Relaxed structures from a DFT study of Se on O's site in TiO2 (P42/mnm)

They can include metastable forms and reference structures, such as a clean host or a free molecule. Learned potentials proposed many of the starting structures, and made any amorphous part.

A periodic cell (O51SeTi26, charge +4), relaxed in r2SCAN with forces of up to 0.32 eV/Å left:
78
Lattice="9.1927 0 -2.9531 0 4.5963 -8.8593 4.5963 9.1927 0" pbc="T T T"
O 10.323 13.032 -10.438
Ti 6.861 7.124 -10.253
O 10.126 8.221 -10.346
O 8.319 10.024 -10.322
Ti 11.503 11.344 -10.292
O 8.111 5.518 -10.21
Ti 4.774 4.641 -8.896
Se 0.843 4.802 -8.873
O 10.609 6.03 -8.892
O 3.164 7.722 -8.862
O 6.02 10.595 -8.854
O 7.913 12.339 -8.891
O 12.451 12.334 -8.892
Ti 9.187 4.651 -8.833
O 5.965 6.093 -8.833
O 7.821 7.832 -8.811
Ti 9.257 9.124 -8.847
Ti 4.625 9.249 -8.831
O 10.579 10.587 -8.84
O 1.08 3.799 -7.452
O 5.554 3.749 -7.401
O 3.692 5.482 -7.424
O 8.306 5.49 -7.392
O 5.52 8.306 -7.379
O 10.148 8.296 -7.351
O 3.668 10.006 -7.359
O 8.348 10.058 -7.367
O 12.914 10.091 -7.374
Ti 7.081 11.462 -7.42
Ti 11.536 11.506 -7.417
Ti 6.917 6.903 -7.311
Ti 11.466 6.873 -7.334
Ti 2.494 7.008 -7.246
Ti 4.539 4.593 -5.964
O 5.996 10.637 -5.967
O 3.254 3.174 -5.907
O 7.815 3.22 -5.945
Ti 9.178 4.572 -5.888
O 6.004 6.031 -5.893
O 10.56 5.984 -5.908
O 7.863 7.774 -5.872
Ti 4.736 9.201 -5.886
Ti 9.301 9.252 -5.873
O 10.546 10.688 -5.929
O 3.269 7.801 -5.838
O 12.695 10.105 -4.554
Ti 2.209 2.286 -4.471
Ti 6.819 2.51 -4.493
O 0.909 3.71 -4.463
O 3.681 5.507 -4.46
Ti 6.947 6.877 -4.452
O 10.118 3.645 -4.43
O 5.502 3.797 -4.428
O 8.291 5.441 -4.427
Ti 11.422 6.767 -4.415
O 5.555 8.337 -4.4
O 8.287 10.059 -4.445
O 10.318 8.421 -4.327
O 6.034 1.455 -2.958
O 3.258 3.225 -3.047
O 7.81 3.191 -2.95
Ti 9.236 4.51 -2.959
Ti 4.606 4.768 -2.984
O 12.467 7.548 -2.954
O 7.894 7.731 -2.951
Ti 4.516 9.169 -2.98
Ti 9.035 9.199 -2.953
O 1.431 1.451 -2.931
O 10.533 5.969 -2.939
O 5.979 6.067 -2.922
O 3.255 7.723 -2.933
Ti 12.072 9.326 -2.945
Ti 2.48 2.444 -1.645
O 3.694 0.887 -1.462
O 5.466 3.749 -1.487
O 3.642 5.43 -1.463
Ti 7.021 6.803 -1.453
O 5.666 8.392 -1.431

A periodic cell (O51SeTi26, charge +1, atomic moments summing to 0.7 μB), relaxed in r2SCAN with forces of up to 0.18 eV/Å left:
78
Lattice="9.1927 0 -2.9531 0 4.5963 -8.8593 4.5963 9.1927 0" pbc="T T T"
Ti 6.841 7.07 -10.253
O 10.122 8.267 -10.328
O 8.306 10.059 -10.339
Ti 11.46 11.368 -10.285
O 10.131 12.874 -10.33
O 8.156 5.544 -10.098
Ti 4.708 4.61 -8.872
Ti 9.294 4.59 -8.856
Se 1.179 5.624 -8.863
O 3.206 7.789 -8.861
O 6.012 10.578 -8.865
O 12.383 12.35 -8.879
O 7.785 12.428 -8.88
O 5.965 6.046 -8.833
O 10.619 5.998 -8.809
O 7.775 7.834 -8.824
Ti 4.647 9.248 -8.818
Ti 9.141 9.228 -8.844
O 10.585 10.565 -8.836
O 5.507 3.72 -7.403
O 3.717 5.532 -7.385
Ti 11.456 6.932 -7.369
O 5.489 8.279 -7.388
O 10.091 8.29 -7.368
O 3.693 10.057 -7.376
O 8.306 10.089 -7.383
O 12.921 10.098 -7.413
Ti 11.597 11.459 -7.417
Ti 6.887 11.587 -7.396
O 8.305 5.483 -7.34
Ti 6.946 6.834 -7.326
Ti 2.452 7.057 -7.284
O 0.916 3.613 -7.236
Ti 4.539 4.579 -5.964
O 3.241 3.191 -5.923
O 7.772 3.227 -5.925
Ti 9.207 4.552 -5.906
O 10.588 5.946 -5.904
O 6.019 5.981 -5.895
O 7.807 7.79 -5.895
Ti 4.722 9.191 -5.879
Ti 9.225 9.236 -5.918
O 6.056 10.544 -5.918
O 10.55 10.64 -5.933
O 3.236 7.83 -5.794
O 12.774 10.145 -4.653
Ti 6.794 2.433 -4.513
O 3.712 5.526 -4.452
Ti 6.945 6.833 -4.454
Ti 11.42 6.814 -4.47
Ti 2.287 2.238 -4.432
O 10.127 3.648 -4.42
O 0.895 3.654 -4.409
O 5.478 3.719 -4.419
O 8.313 5.454 -4.423
O 5.533 8.264 -4.44
O 10.133 8.277 -4.442
O 8.358 10.098 -4.404
O 3.231 3.247 -3.074
O 6.252 1.228 -2.959
O 1.458 1.382 -2.998
Ti 4.578 4.749 -2.985
O 6.037 5.956 -2.971
O 7.856 7.752 -2.967
Ti 9.145 9.106 -2.96
Ti 7.998 0.27 -2.945
O 7.81 3.151 -2.949
Ti 9.2 4.553 -2.931
O 10.575 5.955 -2.947
O 12.378 7.693 -2.945
O 3.196 7.755 -2.922
Ti 4.646 9.123 -2.943
Ti 2.493 2.437 -1.591
O 5.529 8.191 -1.64
O 3.789 0.946 -1.531
O 5.447 3.69 -1.5
O 3.683 5.479 -1.465
Ti 6.865 6.943 -1.461
